Simulation summary

| crystal | space group | system | experiment | theory | remark | V/N [Å3/atom] |
|---|---|---|---|---|---|---|
| Cs2LiAlCl6 | No. 164 | - | - | PET-OMat-S (machine-learned potential) | - | 29.0 |
| Sc3CoAl3Ge2 | P-62m | - | - | r2SCAN meta-GGA | - | 16.8 |
| Y2Ir6B | No. 225 | - | - | HSE06 hybrid DFT | - | 15.1 |
| FePdCu2 | P4mm | +2% uniaxial strain along [100] | - | DFT (PBEsol) | - | 12.3 |
| copper aluminum sulfide | No. 194 | +2.4% uniaxial strain along [11-20] | unstrained CuAlS2 (I-42d): volume 18.57 Å³/atom (diffraction) | DFT (PBEsol) | - | 18.5 |
| SnSi3 | P-4m2 | at 1 GPa | - | DFT (PBEsol) | - | 22.9 |
| cadmium diphosphide | No. 98 | - | CdP2 (Pna21): volume 23.07 Å³/atom (diffraction) | r2SCAN meta-GGA | - | 22.4 |
| ordered Ga0.5Al1.5NP | No. 156 | - | - | r²SCAN+SOC | - | 15.3 |
| wolframite-type ScNbO4 | P2/c | +2% uniaxial strain along [001] | - | BLYP | - | 12.3 |
| ordered Cd0.6Zn0.4Se0.4Te0.6 | No. 44 | - | - | DFT (PBEsol) | - | 29.1 |
| MoRuRhPt | No. 47 | - | - | optB88-vdW | - | 14.8 |
| NbMo | Cmmm | - | - | HSE06 hybrid DFT | - | 16.4 |
| high-pressure clinoenstatite (magnesium metasilicate) | No. 15 | at 4 GPa | MgSiO3 (Pbca) at ambient pressure: volume 10.43 Å³/atom (diffraction) | PET-MAD-S 1.6 (machine-learned potential) | - | 9.8 |
| WTa2Pt | No. 123 | - | - | EAM (force field) | doubtful: it relaxed to a cell whose proportions differ from the given one's by over 8% | 17.2 |
| ordered In0.5Al0.5As0.75Sb0.25 | No. 38 | - | - | DFT-LDA | - | 26.3 |
| NbNi | No. 123 | - | - | TPSS | - | 14.0 |
| dipotassium sulfide | No. 225 | - | volume 33.65 Å³/atom (diffraction) | PET-OMAD-S (machine-learned potential) | - | 32.9 |
| RuCo2Ni2 | No. 12 | - | - | MACE-MPA-0 (machine-learned potential) | - | 11.8 |
| MgF2 | Pa-3 | at 2 GPa | MgF2 (P42/mnm) at ambient pressure: volume 10.87 Å³/atom (diffraction) | DFT-LDA | - | 9.5 |
| SnSe2O6 | P21/c | -1.2% biaxial strain in the (100) plane | - | r2SCAN meta-GGA | - | 14.8 |
| strontium indate | No. 62 | -1% biaxial strain in the (010) plane | unstrained SrIn2O4 (Pnma): volume 13.10 Å³/atom (diffraction) | r2SCAN meta-GGA | - | 13.1 |
| HfAuNiCu | Pmmm | - | - | r²SCAN+rVV10 | - | 14.9 |
| ordered In0.25Ga0.25Al0.5N | No. 12 | - | - | r2SCAN meta-GGA | - | 9.7 |
| TiAsPS6 | No. 146 | - | - | HSE06+D3 | - | 23.5 |
| ordered Hf0.25Ti0.75Sn2 | No. 89 | - | - | DFT (PBEsol) | - | 22.2 |
| ZnHfN2 | No. 141 | - | - | DFT-LDA | - | 10.8 |
| ordered Sc0.5In0.25Al0.25N | No. 99 | - | - | DFT-LDA | - | 10.7 |
| Ge5Sn | No. 164 | - | - | PET-OMAD-S (machine-learned potential) | - | 24.7 |
| LiSrP | No. 187 | +2.4% biaxial strain in the (11-20) plane | - | DFT-LDA | - | 21.9 |
| NiPt5Fe2 | No. 139 | -2.4% biaxial strain in the (001) plane | - | MACE-MPA-0 (machine-learned potential) | - | 14.1 |
| ordered Ga0.8Al0.2P0.2As0.8 | No. 160 | - | - | GFN1-xTB (tight binding) | - | 23.3 |
| beta-tungsten monoboride | No. 63 | -1.2% uniaxial strain along [010] | unstrained WB (I41/amd): volume 10.27 Å³/atom (diffraction) | HISS | - | 10.1 |